Crystal	Space group	Case	Method	Remark	Computed band gap [eV]	measured
alpha-HgS	-	-4.5% biaxial strain in the (10-10) plane	DD-r2SCANH	-	2.02	unstrained HgS (P3221): band gap 2.0 eV
Ag2CO3	P21/m	+2.25% shear strain between [001] and [010]	r2SCAN+rVV10+SOC	-	0.81	unstrained Ag2CO3 (monoclinic, P21/m): band gap 2.5 eV
hexagonal AlTi₄C₂Se	P6̄m2, #187	-	HSE12	-	0.00	-
tetragonal SnTl₂CaSe₄	I4̄2m, #121	-	WC	-	0.77	-
hexagonal CaO	P6₃/mmc, #194	+1.5% biaxial strain in the (0001) plane	PBEsol	-	3.01	unstrained CaO (Fm-3m): band gap 7.0 eV
Pt4Au	I4/m	-	HSE06	doubtful: it relaxed to a cell whose proportions differ from the given one's by over 8%	0.00	-
orthorhombic AlIn₄Sb₅	Imm2, #44	-	HSE03	-	0.46	-
rhombohedral Zn₂Cd₃S₃Se₂	R3m, #160	-	PBEsol	-	1.05	-
hexagonal InMoTaC	P6̄m2, #187	-	HSE03	-	0.00	-
trigonal V₂W₂SSe₇	P3m1, #156	on the lattice of W2Mo2SSe7	LDA	-	0.00	-
tetradymite-type Sb₂SeTe₂	-	-	r2SCAN+D3(BJ)	-	0.19	band gap 0.34 eV (296 K, optical transmission)
L10 CuAu	-	-0.8% uniaxial strain along [001]	r²SCAN	-	0.00	-
B1 ScN	-	-	HSE06	-	0.92	band gap 0.9 eV
tetragonal PtNi₃Fe₂	P4/mmm, #123	-	PBEsol	-	0.00	-
monoclinic SnCdK₂S₄	C2, #5	-	RS-DDH	-	3.57	SnCdK2S4 (monoclinic): band gap 2.2 eV
HfZr2TiO8	Cmm2	-	GW (G₀W₀@HSE06)	-	4.75	-
rhombohedral Li₅HF₄	R3̄m, #166	+3% biaxial strain in the (0001) plane, other dimensions held	r2SCAN+rVV10	-	5.83	-
C54 TiGe₂	Fddd, #70	+0.5% biaxial strain in the (001) plane	LDA	-	0.00	unstrained TiGe2 (Fddd): band gap 0 eV (metallic, no gap)
tetragonal AlSrSi	I4₁md, #109	-	HSE06	-	0.00	AlSrSi (phase not stated): band gap 0 eV (a metal, no gap)
triclinic NaSe	P1̄, #2	-	HSE06	-	2.06	-
rhombohedral CdMgSSe	R3m, #160	-0.75% biaxial strain in the (0001) plane	HSE06	-	2.31	-
ZrCoAs	F-43m	+2.4% biaxial strain in the (001) plane, other dimensions held	SCAN0	-	2.58	-
alpha-Li₂O	-	+3% uniaxial strain along [001]	DSH	-	8.83	unstrained Li2O (Fm-3m): band gap 8.0 eV (single crystal)
monoclinic YAcK₂Se₄	P2/m, #10	-	DSH	-	3.77	-
orthorhombic NiSi	Pmmn, #59	-	TPSS	-	0.00	NiSi (Pnma): band gap 0 eV (a metal, no gap)
Zr4CdGa	I422	-	HSE06	-	0.00	-
cubic InLi₂Ca	Fm3̄m, #225	-	HSE06	-	0.00	-
cubic ZnPtHfMg	F4̄3m, #216	-0.75% biaxial strain in the (001) plane	optB86b-vdW	-	0.00	-
monoclinic ZrHfO₄	P2₁/c, #14	-	PBEsol	-	3.68	-
triclinic SnAg₂BeTe₃Se	P1, #1	-	SOGGA	-	0.30	-
hexagonal Ni₅V	P6̄2m, #189	-	PBEsol	-	0.00	-
layered alpha-AlLiO₂	-	-	HSE06@PBE	-	8.32	-